DFT results

crystal & space group & system & theory & remark & result & lab value \\
\hline
CoPtGeSi & Pm & - & LDA (VWN) & - & electronic density of states near the Fermi level (within about 0.2 eV) 0.237 states/eV per atom & - \\
InAlO$_{3}$ & #155 & - & HSE06@PBE & - & calculated bandgap energy 4.19 eV & - \\
ordered In$_{0.5}$Sc$_{0.5}$N & #156 & P3m1 order with 50% unlike pairs & GGA-PBE & doubtful: it includes the strain energy of another functional's geometry & relative energy taking the P3m1 atomic ordering with 25% unlike-species pairs as zero 11.50 meV per atom & - \\
Ta$_{3}$V$_{2}$Rh$_{5}$B$_{5}$ & #59 & - & GGA-PBE & - & a-axis lattice constant 3.320 angstrom; b 17.48 angstrom; length of lattice vector c 6.169 angstrom & - \\
MnSe (manganese monoselenide) & #166 & -2% biaxial strain in the (0001) plane & vdW-DF & - & net spin moment 0.00 μB per atom & - \\
Li$_{2}$ZrN$_{2}$ (lithium zirconium nitride) & #164 & - & MS2 & - & average volume per atom 10.0 A^3/atom & - \\
Sr$_{3}$ZrRuO$_{7}$ & #107 & - & SevenNet-l3i5 (machine-learned potential) & - & Voigt–Reuss–Hill shear modulus 65.24 GPa; E$_{VRH}$ 168.4 GPa; C$_{11}$ 260.1 GPa; C$_{12}$ 62.93 GPa; C$_{13}$ 80.24 GPa; C$_{33}$ 238.0 GPa & - \\
cubic strontium zirconium trioxide & - & - & HSEsol & - & calculated lowest direct bandgap 5.199 eV & - \\
Cs$_{2}$TeSe$_{2}$ & #36 & -0.8% uniaxial strain along [010] & r2SCAN0 & - & calculated bandgap energy 2.37 eV & - \\
kesterite copper zinc tin selenide & - & +2% biaxial strain in the (100) plane & GGA-PBEsol & - & strain-induced change in total energy 3.642 meV per atom; mean in-plane stress (negative in compression) 1.330 GPa & - \\
ordered Si$_{0.25}$Ge$_{0.75}$O$_{2}$ & #71 & -1% biaxial strain in the (001) plane & DFT-LDA & - & electron band mass 0.32 m_0 & - \\
LiMg$_{2}$Hg & #225 & - & vdW-DF-C09 & - & C$_{44}$ 59.55 GPa; isotropic Poisson ratio (VRH) 0.250; polycrystalline longitudinal sound velocity 4.287 km/s; aggregate shear-wave velocity V$_{S}$ 2.475 km/s; θ$_{D}$ from elastic constants 309.9 K & - \\
In3SbPAs & P3m1 & - & PBE0 & - & calculated bandgap energy 0.00 eV & - \\
HfPtNi$_{2}$Si$_{4}$ & #6 & - & GGA-PBEsol & - & formation energy -0.51 eV/atom & - \\
cristobalite-like germanium(IV) selenide & #122 & - & r²SCAN & doubtful: it includes the strain energy of another functional's geometry & formation energy -0.30 eV/atom & GeSe2 (P21/c): formation enthalpy -102 kJ/mol, or -0.353 eV per atom (by combustion calorimetry in fluorine) \\
PtPd2Ni3Si3 & Pm & +1% biaxial strain in the (001) plane & MACE-MPA-0 (machine-learned potential) & - & average volume per atom 13.2 A^3/atom & - \\